Computed values

Compound, Symmetry, Case, experiment, Functional, Remark, Result
hexagonal WReS2Te2, P-6m2, -, -, LDA, -, mean atomic volume 20 Å3/atom
theta-CuGa2, P4/mmm, +1.5% uniaxial strain along [110], unstrained CuGa2 (P4/mmm): volume = 15.59 Å³/atom (diffraction), LDA, -, mean atomic volume 15 Å3/atom
CaI2, -, sheet, -, PBEsol, -, formation energy from the elements -1.8 eV atom⁻¹
monoclinic Cu2ScAlO4, P2/m, -, -, SevenNet-l3i5+D3(BJ) (machine-learned potential), without LO-TO splitting, top zone-centre optical mode 719 1/cm
SnGeSi2O8, P3, -, -, r2SCAN, -, mean atomic volume 18 Å3/atom
orthorhombic ordered Ge0.5Si0.5O2, Fmmm, at 12 GPa, -, r2SCAN, -, theoretical band gap Eg 5.4 eV
orthorhombic SrPbZr2O6, Pmm2, -, -, SevenNet-0 (machine-learned potential), -, mean atomic volume 15 Å3/atom
orthorhombic ZrTiCr2Fe2, Amm2, -1% biaxial strain in the (010) plane, -, PBE, -, lattice parameter along the a axis 8.061 Å; b lattice parameter 4.946 Å; c 8.209 Å; density ρ 7.200 g/cm^3; nearest-neighbor distance averaged over all atoms 2.502 Å; shortest bond length from Cr to its first coordination sphere 2.334 Å